Computed values

Q: What does HSE06 hybrid DFT give for Fe3Rh2 in C2/m?
A: The calculated bandgap is 0.0 eV.

Task: estimate the r2SCAN+rVV10 result for AuAlAt4 in I-4.
Answer: calculated bandgap 1.8 eV

Task: estimate the HSE06 hybrid DFT result for RbGdHgS₃ in #63.
Answer: calculated bandgap 2.9 eV

Q: What does r2SCAN meta-GGA give for CaCo4As12 in Im-3?
A: The calculated bandgap is 0.0 eV.

Q: What does HSE06 hybrid DFT give for Ca8P5Br in I-4?
A: The calculated bandgap is 2.5 eV.

Q: What does HSE06 hybrid DFT give for C₈H₅NO in #14?
A: The calculated bandgap is 3.9 eV.
In the lab, C8H5NO (P21/c) shows an optical gap of 1.7 eV (film, UV-vis absorption edge).

Q: What does r2SCAN meta-GGA give for Co2Zn in C2/m?
A: The calculated bandgap is 0.0 eV.

Q: What does r2SCAN+rVV10 give for C₁₂H₉Br₂IN₂Zn in #2?
A: The calculated bandgap is 1.9 eV.

Q: What does r2SCAN+U+rVV10 give for C14H18N2Ni2O14 in P-1?
A: The calculated bandgap is 2.9 eV.

Task: estimate the r2SCAN+U+rVV10 result for Cs₃VCl₆ in #14.
Answer: calculated bandgap 1.7 eV

Q: What does HSE06 hybrid DFT give for SrLaTa2O3N3 in P1?
A: The calculated bandgap is 2.1 eV.

Task: estimate the r2SCAN+rVV10 result for C₇H₅BrO₂ in #14.
Answer: calculated bandgap 2.4 eV

Task: estimate the r2SCAN meta-GGA result for Rb₂Ni₂ZrSe₄ in #2.
Answer: calculated bandgap 0.0 eV

Task: estimate the HSE06 hybrid DFT result for BaMg(CO₃)₂ in #148.
Answer: calculated bandgap 6.2 eV

Q: What does r2SCAN+rVV10 give for RbAg₂VCl₈ in #2?
A: The calculated bandgap is 0.2 eV.

Task: estimate the HSE06 hybrid DFT result for BiInTeO₆ in #163.
Answer: calculated bandgap 3.3 eV

Task: estimate the r2SCAN meta-GGA result for Tb₂Fe₃Si₅ in #128 (remark: 4f levels left out).
Answer: calculated bandgap 0.0 eV

Task: estimate the HSE06 hybrid DFT result for BaPdTe in #187.
Answer: calculated bandgap 0.6 eV

Task: estimate the HSE06 hybrid DFT result for Cs₂LiEuCl₆ in #225.
Answer: calculated bandgap 2.3 eV

Q: What does HSE06 hybrid DFT give for NiAsP in #198?
A: The calculated bandgap is 0.0 eV.

Q: What does HSE06 hybrid DFT give for TaV2S6 in P-1?
A: The calculated bandgap is 0.0 eV.

Q: What does HSE06 hybrid DFT give for PbPdP2O7 in Pnma?
A: The calculated bandgap is 2.5 eV.

Q: What does HSE06 hybrid DFT give for La2MgTcO6 in C2/m?
A: The calculated bandgap is 3.2 eV.

Q: What does HSE06 hybrid DFT give for CuRe2(NH3)4O8 in P-1?
A: The calculated bandgap is 3.9 eV.

Q: What does r2SCAN meta-GGA give for Cs₂LaCu₃F₁₂ in #166?
A: The calculated bandgap is 0.0 eV.

Q: What does HSE06 hybrid DFT give for Ga₂Te₂ICl in #8?
A: The calculated bandgap is 1.6 eV.

Q: What does r2SCAN+rVV10 give for In₄I₃Cl₂ in #12?
A: The calculated bandgap is 0.0 eV.

Task: estimate the HSE06 hybrid DFT result for Ni₃Pt₂ in #43.
Answer: calculated bandgap 0.0 eV

Q: What does HSE06 hybrid DFT give for C13H15O4P in P21?
A: The calculated bandgap is 3.8 eV.

Q: What does HSE06 hybrid DFT give for AgHg₂AlSe₄ in #121?
A: The calculated bandgap is 1.0 eV.

Q: What does HSE06 hybrid DFT give for ordered K₀.₂₅Na₀.₇₅Br in #65?
A: The calculated bandgap is 5.4 eV.

Task: estimate the HSE06 hybrid DFT result for Sr2PbNiO5 in Cmc21.
Answer: calculated bandgap 1.6 eV